Calculated properties

## Ag2GeWSe6 (R3), neutral W-on-Ag antisite (site 1 of 2), 30-atom cell
rev-vdW-DF2 results
calculated HOMO-LUMO gap: 0.000 eV

## AlAs, (001) film, about 8 Å thick, with B for the outermost Al
PBEsol results
avg. NN distance r$_{NN}$: 2.303 Å
out-of-plane distance between the outermost atoms: 4.954 Å
nearest-neighbor distance between a substituted site and the rest of the film: 2.128 Å

## InGa4Sb5 (R3m)
PET-OMAD-S+D3(BJ) (machine-learned potential) results
average volume per atom: 28.6 A^3/atom

## (1 0 0) ordered W$_{0.25}$Mo$_{0.75}$C surface (Imm2, #44), 4.3-Å-thick slab
MACE-MPA-0 (machine-learned potential) results
surface energy: 3.29 J m⁻²

## (0001) alpha-quartz silicon dioxide surface (P3$_{1}$21, #152), 5.5-Å-thick slab
BLYP results
remark: doubtful: it includes the strain energy of another functional's geometry
surface energy: 2.11 J m⁻²
expt.: SiO2 (quartz, P3121): mean surface energy = 0.78 J/m² (powder)

## corundum-type In2O3 (R-3c), (0001) surface, 7.2 Å film
PBE results
valence band maximum below the vacuum level: 6.71 eV
expt.: In2O3 (Ia-3): ionisation energy = 8.15 eV

## (11$\bar{2}$0) NaTlF$_{2}$ surface (R$\bar{3}$m, #166), 5.2-Å-thick slab
PBEsol results
valence band maximum below the vacuum level: 4.87 eV

## orthorhombic perovskite BTO, neutral vacant Ba site (VBa), 30-atom supercell at +2.4% equibiaxial strain parallel to (001), pure elements as reservoirs
MACE-MPA-0 (machine-learned potential) results
ΔE$_{f}$: 8.33 eV

## PtSnS$_{4}$ (P2/m, #10), Br substitutional on S (BrS) (next to 1 Pt and 2 Sn), 1 out of 16
PBE+D3(BJ) results
a: 5.388 Å
lattice constant b: 3.640 Å
lattice parameter c: 6.270 Å
average bond length at the dopant site (3 nearest neighbors): 2.836 Å
per-atom volume change ΔV/V$_{0}$: 2.022 %

## (11$\bar{2}$0) FeMgB$_{4}$ surface (P6/mmm, #191), 6.0-Å-thick slab
PBE results
surface energy: 1.83 J m⁻²

## cubic barium disilicide
PET-MAD-S 1.6 (machine-learned potential) results
bulk modulus B$_{0}$: 53 GPa
expt.: BaSi2 (Pnma): bulk modulus = 27.9 GPa

## AuRu$_{7}$ (C2/c, #15), intermediate pair configuration
PET-OMat-S (machine-learned potential) results
energy of the pair relative to the two isolated defects: -0.187 eV